First-principles data

YbPO4 (I41/amd) was studied in LAK, where its average volume per atom equals 11.8 Å^3/atom. As measured, it has a volume of 11.52 Å³/atom (diffraction).

Be3Mn4Si3O12S (P-43n) was studied in BLYP, where its spin magnetic moment of Mn equals 3.97 μ_B.